Calculated properties

Au2AgSn (Pm) (on the lattice of Au2InSn) was studied in LDA, where its computed energy gap equals 0.00 eV.
Within PBEsol, trirutile-type MgTa2O6 (-0.8% uniaxial deformation along [110]) is found to have a V/N of 11.3 Å³/atom. As measured, unstrained MgTa2O6 (P42/mnm) has a volume of 11.38 Å³/atom (diffraction).
chalcopyrite ZnSiN2 was studied in WC, where its lowest zone-center optical phonon frequency (negative if imaginary) equals 194.4 cm-1.
ScZrRhCu (F-43m) (+0.75% biaxial strain in the (001) plane) was studied in PBEsol, where its V/N equals 16.8 Å³/atom.
In2Al2As3Sb (R3m) was studied in GFN1-xTB (tight binding), where its lowest zone-center optical phonon frequency (negative if imaginary) equals -37.00 cm-1.
IrCoAl2 intermetallic (Fm-3m) (same cell size and shape as IrRhAl2) was studied in MS1, where its net magnetic moment μ equals 0.18 μ_B/atom.
Pb2SnBr6 (lead tin bromide) (R-3m) (under 2 GPa) was studied in rVV10, where its lowest zone-center optical phonon frequency (negative if imaginary) equals 24.92 cm-1.
Cu2CrInO4 (C2/m) was studied in HSEsol (remark: not the ground state), where its computed energy gap equals 2.13 eV.
HfTi2AlC4 (hafnium titanium aluminum carbide) (Pmmm) was studied in PET-OMAD-S (machine-learned potential), where its bulk elastic modulus equals 217 GPa.
Zr6HfAl (P-6m2) was studied in optB88-vdW, where its mean density of states in a window of roughly ±0.2 eV centred on E_F equals 0.818 states/eV per atom.
Within HSE06, MoNb6Pd intermetallic (I4/mmm) is found to have an elastic stiffness c33 of 288.2 GPa, an elastic stiffness c44 of 67.43 GPa, a ν_H of 0.348, a longitudinal sound velocity v_l (polycrystalline) of 5.658 km/s, a speed of sound (shear waves, polycrystal) of 2.729 km/s and a θ_D from elastic constants of 354.4 K.
BaSrAgAuO4 (P-1) was studied in PBEsol, where its G_VRH equals 30.55 GPa, its Young's modulus E in the Hill approximation equals 81.80 GPa, its max. Γ phonon freq. (computed cell) equals 558.0 cm-1, its ΔE_mix vs. C2/m Sr2AgAuO4 and C2/m Ba2AgAuO4 equals 2.425 meV per atom, its ν_H equals 0.339 and its longitudinal sound velocity v_l (polycrystalline) equals 4.080 km/s.
Within r²SCAN, Fr2Rb6TeSe3 (Fmm2) is found to have a ⟨ε_∞⟩ of 3.265 and a zero-frequency electronic refractive index (directional average) of 1.807.
Within r2SCAN+rVV10, RhPt2Sn intermetallic (P4/mmm) is found to have a mean density of states in a window of roughly ±0.2 eV centred on E_F of 0.610 states/eV per atom and a mean Fermi velocity ⟨v_F⟩ of 3.119 10⁵ m/s.
Ba2Rh intermetallic (P-3m1) (same cell size and shape as Ba2Au) was studied in HISS+SOC, where its lowest zone-center optical phonon frequency (negative if imaginary) equals 15.76 cm-1.
MgLa3O (magnesium lanthanum oxide) (Pm-3m) was studied in r²SCAN (remark: doubtful), where its mean density of states in a window of roughly ±0.2 eV centred on E_F equals 0.657 states/eV per atom.
Sc2GaN3 (scandium gallium nitride) (Immm) (+2.4% (001) biaxial strain, out-of-plane dimension fixed) was studied in r²SCAN, where its strain energy per atom equals 19.29 meV per atom and its average in-plane stress (tensile positive) equals 11.59 GPa.
Within PBEsol, CsNaLa2O4 (cesium sodium lanthanum oxide) (P-6m2) is found to have a lowest zone-center optical phonon frequency (negative if imaginary) of 21.21 cm-1, a ⟨ε_∞⟩ of 4.048, a zero-frequency electronic refractive index (directional average) of 2.012 and a n_e − n_o of -0.183.
Sn2Sb2Te5 (Cm) was studied in r²SCAN, where its density equals 6.049 g/cm3, its nearest-neighbor distance averaged over all atoms equals 2.970 angstrom, its cell parameter a equals 14.01 angstrom, its unit-cell edge length b equals 6.224 angstrom, its c-axis lattice parameter equals 9.883 angstrom and its conventional unit cell angle β equals 134.5 degrees.
Within HSE06, CoNiCuAl2 intermetallic (P3m1) is found to have a lowest zone-center optical phonon frequency (negative if imaginary) of 162.7 cm-1.
Within PBEsol, Ti2TaMo2 intermetallic (R-3m) is found to have a V/N of 16.0 Å³/atom.
Au3InSnBi intermetallic (R3) was studied in PBEsol (remark: without LO-TO splitting), where its top zone-centre optical mode equals 153 cm-1.
CsCl-type RhAl (-3% biaxial strain parallel to (110)) was studied in r²SCAN (remark: without LO-TO splitting), where its top zone-centre optical mode equals 354 cm-1.
Within SevenNet-l3i5 (machine-learned potential), Hf3TiC2N2 (P-6m2) is found to have a bulk elastic modulus of 224 GPa.